Computed values

compound; space group; method; result; lab value
calcite CaCO3; R-3c; vdW-DF3-opt2; "a 5.009 Å; c lattice constant 16.815 Å"; a = 4.99, c = 17 Å (calcite)
CuSO4; Pnma; revPBE+D3; "a 8.469 Å; unit-cell edge length b 6.715 Å; c lattice constant 4.919 Å"; a = 8.39, b = 6.69, c = 4.83 Å (diffraction, on the paper's own axes)